[DFT-PBE] Mg₂FeWO₆ (R3, no. 146): formation energy per atom = -2.13 eV atom⁻¹
[DFT-HSE06] TiSn₂O₄ (P2₁/c, no. 14): calculated band gap = 2.32 eV; vs measured: TiSn2O4 (P42/mbc): optical gap 1.5 eV (roughly, the onset of the photovoltage, at an unstated temperature, by surface photovoltage spectroscopy, on a powder)